DFT results

With HSE, we obtain for tetragonal lithium metaborate in I-42d a calculated band gap of 9.21 eV. In the lab, LiBO2 (P21/c) shows an optical gap of 7.56 eV (vacuum-UV transmission cutoff). Calculations on monoclinic YPt8P2 in C2/m with anisotropic Eliashberg theory in r2SCAN yield a superconducting transition temperature from anisotropic Eliashberg theory with the r2SCAN functional of 0.5 K.